Simulation summary

r2SCAN+rVV10 run on (1 1 0) IrNiCu₂ surface (space group P4mm), 5.5 Å film finished: E_surf = 2.66 J m⁻²
DFT (PBEsol) run on (0 1 0) PdNi₃ surface (space group C2/m), 6.4 Å film finished: avg. NN distance rNN = 2.408 Å, vertical distance between the film's topmost and bottommost nuclei = 5.254 Å, minimum interatomic distance = 2.360 Å
hybrid DFT (HSE06) run on Au5Sn4 (space group I4/m), (001) surface, 4.1 Å film finished: DOS near EF (about ±0.2 eV) = 0.404 states/eV per atom
DFT (r2SCAN) run on reidite (ZrSiO4) (space group I41/a), Ga substituting for Si, 1 in 10 finished: M_tot per cell = 1 Bohr magnetons, largest local spin magnetic moment μ_spin = 0.076 Bohr magnetons
r2SCANh run on cubic BAs (space group F-43m) finished: calculated band gap = 1.86 eV [measured: band gap 1.82 eV (zincblende)]
HISS run on Cu3Au-type VIr₃, Mg_{V}, 1 in 8 finished: DOS near EF (about ±0.4 eV) = 0.306 states/eV per atom
HISS run on Na₆AsBi (space group P6̄m2) finished: calculated band gap = 0.57 eV
DFT (PBEsol) run on CsRb₃Au₄ (space group R3̄m) finished: ΔHf = -0.12 eV/atom
r2SCAN+D3(BJ) run on WMo₂S₆ (space group Cm), nanosheet, 2 layers finished: avg. NN distance rNN = 2.400 Å, vertical distance between the top and bottom atoms = 9.294 Å, average interlayer spacing = 6.183 Å
MACE-MPA-0 (machine-learned potential) run on Fe₃PtN (space group R3̄m), P_{N}, 1 in 7 finished: energy of substitution = 1.69 eV
DFT-LDA run on VSe₂ (space group Cmce), nanosheet, 2 layers finished: E_vac − EF = 5.78 eV [measured: VSe2 (P-3m1): work function 5 eV (film, 1 layer, 300 K, synchrotron photoemission)]
N12 run on LaAlGeO₅ (space group C2/c) finished: calculated maximum gap around the Fermi energy = 3.787 eV, calculated energy separation between the highest filled and lowest empty states = 3.787 eV
optB86b-vdW run on CaAl₂Se₄ (space group Cccm), neutral Alᵢ, 28-atom cell, from the pure elements (remark: doubtful: it includes the strain energy of another functional's geometry) finished: ΔEf = 2.22 eV
DFT (PBEsol) run on Mn₆Ga₅Al (space group Cmmm) finished: net spin moment = 1.19 Bohr magnetons per atom
DFT-LDA run on (1 0 0) Hf₄AlP surface (space group I422), 6.5 Å film finished: calculated band gap = 0.00 eV
r2SCAN+D3(BJ)-ATM+SOC run on La₂Cu₆P₃ (space group P31m), neutral Laᵢ, 33-atom cell, from the pure elements (remark: doubtful: it includes the strain energy of another functional's geometry) finished: ΔEf = 3.29 eV
PET-OMat-S (machine-learned potential) run on Ni₅PdFe₂ (space group I4/mmm) finished: ΔHf = -0.06 eV/atom
DFT (r2SCAN) run on Ga2Te5 (space group I4/m), Ta substituting for Te (3-fold site), 1 in 20 finished: energy of substitution = 3.55 eV
DFT (r2SCAN) run on LaRh6Ge4 (space group P-6m2) finished: DOS near EF (about ±0.4 eV) = 0.388 states/eV per atom
rev-vdW-DF2 run on paratellurite (TeO₂), Hf_{Te}, 1 in 8 (remark: doubtful: it includes the strain energy of another functional's geometry) finished: energy of substitution = -8.07 eV
DFT (r2SCAN) run on Lu₅Rh₃ (space group P6₃/mcm) finished: cell length a = 8.054 Å, lattice parameter c = 6.094 Å
SOGGA11 run on CsMg₂Zn₂As₃ (space group P4̄m2), K_{Cs}, 1 in 4 finished: energy of substitution = 0.04 eV
PET-OMat-S (machine-learned potential) run on AgInGa₅ (space group P4/mmm), Pd_{Ag}, 1 in 8 (remark: doubtful: it relaxed to a cell whose proportions differ from the given one's by over 8%) finished: energy of substitution = -1.11 eV
DFT (r2SCAN) run on MoRu₃Si₂, thin (110)-oriented layer, about 8 Å thick (on the ordered crystal's own axes), with Co for the outermost Ru finished: DOS near EF (about ±0.2 eV) = 0.587 states/eV per atom